Calculated properties

| Formula | Symmetry | Method | Average volume per atom [Å³/atom] | measured |
|---|---|---|---|---|
| LaScTeO6 | P312 | HSE06 | 14 | - |
| NaSb | P2$_{1}$/c | r2SCAN+rVV10 | 29 | volume = 29.80 Å³/atom (diffraction) |
| BeBrF | P2$_{1}$2$_{1}$2$_{1}$ | HSE06 | 19 | - |
| BiBO$_{3}$ (bismuth orthoborate) | R3m | r2SCAN+rVV10 | 12 | BiBO3 (P21/c): volume = 13.07 Å³/atom (diffraction) |
| CsAu$_{2}$TaS$_{4}$ | P2 | r2SCAN | 31 | - |
| LiTa$_{4}$C$_{5}$ | I4/m | r2SCAN | 11 | - |
| NaCu$_{2}$InI$_{6}$ | Cm | r2SCAN+rVV10 | 33 | - |
| IrB3S3 | R3m | r2SCAN | 12 | - |
| Ba$_{4}$B$_{2}$ON$_{4}$ | Cmce | r2SCAN | 19 | volume = 19.11 Å³/atom (diffraction) |
| Sr$_{2}$PI | R$\bar{3}$m | r2SCAN | 35 | - |
| Li$_{2}$MgGeO$_{4}$ (lithium magnesium germanate) | P2/m | r2SCAN+rVV10 | 9 | - |
| K$_{3}$CrCl$_{5}$ | C2/c | r2SCAN+U+rVV10 | 26 | - |
| Lu$_{2}$TeO$_{6}$ (lutetium tellurate) | P2$_{1}$2$_{1}$2$_{1}$ | r2SCAN | 13 | - |
| BaAlBO4 | P21/c | r2SCAN | 13 | - |
| Fr2Cu3O4 | R-3m | r2SCAN | 20 | - |
| Ba$_{2}$Fe$_{2}$O$_{5}$ (dibarium ferrite) | I4/mmm | r2SCAN+rVV10 | 14 | - |